{"formula": "YbAg", "sg": "Pm-3m", "xc": "r²SCAN", "magnetic moment per atom [Bohr magnetons per atom]": 0.00}
{"formula": "LiFe₃N", "sg": "No. 123", "xc": "r²SCAN", "magnetic moment per atom [Bohr magnetons per atom]": 1.60}
{"formula": "LaHfNbO₆", "sg": "No. 149", "xc": "PBE", "magnetic moment per atom [Bohr magnetons per atom]": 0.00}
{"formula": "MgNiAl4S8", "sg": "R3m", "xc": "r²SCAN", "magnetic moment per atom [Bohr magnetons per atom]": 0.00}
{"formula": "Tm₄N₂S₃", "sg": "No. 12", "xc": "r²SCAN", "remark": "4f moments left out", "magnetic moment per atom [Bohr magnetons per atom]": 0.00}
{"formula": "CeCuGe", "sg": "No. 194", "experimental value": "saturation moment per atom 0.4 μB (powder, 4.2 K, magnetization to 35 T extrapolated to zero field)", "xc": "PBE", "magnetic moment per atom [Bohr magnetons per atom]": 0.32}
{"formula": "double perovskite Sr₂InSbO₆", "xc": "HSE06", "magnetic moment per atom [Bohr magnetons per atom]": 0.00}
{"formula": "Heusler Rh₂TiSn", "xc": "r²SCAN", "magnetic moment per atom [Bohr magnetons per atom]": 0.25}
{"formula": "BaInBi₂", "sg": "No. 44", "xc": "PBE", "magnetic moment per atom [Bohr magnetons per atom]": 0.00}
{"formula": "KTlCl₄", "sg": "No. 88", "xc": "r²SCAN+rVV10", "magnetic moment per atom [Bohr magnetons per atom]": 0.00}
{"formula": "Sc₂PtHgSn₂", "sg": "No. 160", "xc": "HSE06", "magnetic moment per atom [Bohr magnetons per atom]": 0.00}
{"formula": "ErMoB₄", "sg": "No. 65", "xc": "PBE", "remark": "4f moments left out", "magnetic moment per atom [Bohr magnetons per atom]": 0.00}
{"formula": "Na2MgGeO4", "sg": "Pc", "xc": "PBE", "magnetic moment per atom [Bohr magnetons per atom]": 0.00}
{"formula": "Cs₂VF₆", "sg": "No. 63", "xc": "r²SCAN+U", "remark": "the magnetic order is undecided", "magnetic moment per atom [Bohr magnetons per atom]": 0.11}
{"formula": "YNiTe", "sg": "No. 129", "xc": "PBE", "magnetic moment per atom [Bohr magnetons per atom]": 0.00}
{"formula": "Sr3Co2N3", "sg": "I4/mmm", "xc": "r²SCAN", "magnetic moment per atom [Bohr magnetons per atom]": 0.00}
{"formula": "NaRaBi", "sg": "No. 189", "xc": "r²SCAN+rVV10", "magnetic moment per atom [Bohr magnetons per atom]": 0.00}
{"formula": "SrOs₂B₂", "sg": "No. 70", "xc": "r²SCAN", "magnetic moment per atom [Bohr magnetons per atom]": 0.00}
{"formula": "lithium metaborate", "sg": "No. 148", "xc": "r²SCAN", "magnetic moment per atom [Bohr magnetons per atom]": 0.00}
{"formula": "TiPO₃F₃", "sg": "No. 14", "xc": "r²SCAN+rVV10", "magnetic moment per atom [Bohr magnetons per atom]": 0.00}
{"formula": "OsTa₃S₆", "sg": "No. 182", "xc": "r²SCAN", "magnetic moment per atom [Bohr magnetons per atom]": 0.00}
{"formula": "BaY₂PdO₅", "sg": "No. 127", "xc": "PBE", "magnetic moment per atom [Bohr magnetons per atom]": 0.00}
{"formula": "strontium yttrium tantalate", "sg": "No. 87", "xc": "r²SCAN", "magnetic moment per atom [Bohr magnetons per atom]": 0.00}
{"formula": "NaH4BO4", "sg": "Cc", "xc": "r²SCAN+rVV10", "magnetic moment per atom [Bohr magnetons per atom]": 0.00}